Calculated properties

## low-temperature argyrodite Ag8SnSe6
r²SCAN results
remark: it relaxed far from the starting structure
V/N: 23 Å^3/atom
measured: volume 22.80 Å³/atom (diffraction)